First-principles data

With SevenNet-0 (machine-learned potential), we obtain for Al3IrRu4Ti2 in P4mm a shear modulus (Hill average) of 64.44 GPa, a Young's modulus (Hill average) of 175.2 GPa, an elastic constant C11 of 287.8 GPa, an elastic constant C12 of 167.6 GPa, an elastic constant C13 of 167.9 GPa and an elastic constant C33 of 289.2 GPa.
Calculations on wurtzite SZn with LDA yield a shear modulus (Hill average) of 34.46 GPa, a Young's modulus (Hill average) of 91.09 GPa, an elastic constant C11 of 133.8 GPa, an elastic constant C12 of 65.75 GPa and an elastic constant C13 of 52.78 GPa. Experimentally, SZn (P63mc) has a shear modulus of 33.3 GPa (single crystal), a Young's modulus of 87.3 GPa (single crystal), a C11 of 131.2 GPa, a C12 of 66.3 GPa and a C13 of 50.9 GPa.
Calculations on Si4TaTiW2 in Pmm2 with SevenNet-l3i5 (machine-learned potential) yield a shear modulus (Hill average) of 53.13 GPa, a Young's modulus (Hill average) of 143.5 GPa, a Poisson's ratio (Hill average) of 0.350, a longitudinal speed of sound in a polycrystal of 4.853 km/s, a transverse speed of sound in a polycrystal of 2.329 km/s and an elastic Debye temperature of 316.0 K.
Calculations on BInP2 in R3m with PET-OMat-S (machine-learned potential) yield a shear modulus (Hill average) of 44.10 GPa, a Young's modulus (Hill average) of 111.8 GPa, an elastic constant C11 of 115.3 GPa, an elastic constant C12 of 38.05 GPa, an elastic constant C13 of 61.10 GPa and an elastic constant C33 of 217.8 GPa.
Calculations on MgGeSi in R3m with PET-OMAD-S (machine-learned potential) yield a shear modulus (Hill average) of 33.91 GPa, a Young's modulus (Hill average) of 85.71 GPa, an elastic constant C11 of 120.1 GPa, an elastic constant C12 of 36.93 GPa, an elastic constant C13 of 36.58 GPa and an elastic constant C33 of 89.07 GPa.
Calculations on cubic SrSnO3 in Pm-3m with PBE yield a shear modulus (Hill average) of 87.69 GPa, a Young's modulus (Hill average) of 218.1 GPa, an elastic constant C11 of 275.1 GPa, an elastic constant C12 of 75.08 GPa and an elastic constant C44 of 80.31 GPa.
With PBEsol, we obtain for ordered Cd0.25Zn0.75S in P-43m a shear modulus (Hill average) of 28.95 GPa, a Young's modulus (Hill average) of 76.83 GPa, an elastic constant C11 of 98.12 GPa, an elastic constant C12 of 62.02 GPa and an elastic constant C44 of 39.72 GPa.
With PET-MAD-S 1.6+D3(BJ) (machine-learned potential), we obtain for B4NP3 in Pmm2 a shear modulus (Hill average) of 167.7 GPa and a Young's modulus (Hill average) of 389.3 GPa.
Calculations on MoCrO6 in Pm with PBE+D3(BJ) yield a shear modulus (Hill average) of 9.30 GPa, a Young's modulus (Hill average) of 24.52 GPa and a Poisson's ratio (Hill average) of 0.318.
With PET-OMat-S (machine-learned potential), we obtain for Ca6N2PAs in P4/mmm a shear modulus (Hill average) of 53.28 GPa, a Young's modulus (Hill average) of 124.2 GPa, an elastic constant C11 of 142.9 GPa, an elastic constant C12 of 21.40 GPa, an elastic constant C13 of 21.27 GPa and an elastic constant C33 of 143.3 GPa.
Calculations on Hf2KLaO6 in P4/mmm with PBE yield a shear modulus (Hill average) of 90.24 GPa, a Young's modulus (Hill average) of 228.2 GPa, an elastic constant C11 of 307.3 GPa, an elastic constant C12 of 67.54 GPa and an elastic constant C13 of 92.69 GPa.
Calculations on Hg2SSe in P3m1 with r2SCAN yield a shear modulus (Hill average) of 13.84 GPa, a Young's modulus (Hill average) of 38.21 GPa, an elastic constant C11 of 72.60 GPa, an elastic constant C12 of 46.63 GPa, an elastic constant C13 of 38.71 GPa and an elastic constant C33 of 86.04 GPa.